Computed values

## orthorhombic ZrNH [Pnma]
r²SCAN results
volume: 9.2 Å³ per atom

## monoclinic Mo2C8O2NCl4 [P2/m]
r²SCAN+rVV10 results
volume: 14.0 Å³ per atom

## tetragonal Pb2Sb2O7 [I41md]
r²SCAN results
volume: 13.8 Å³ per atom
experiment: Pb2Sb2O7 (Fd-3m): volume 12.78 Å³/atom (diffraction)

## Rb2HfGe3O9 [P63/m]
r²SCANh results
volume: 15.8 Å³ per atom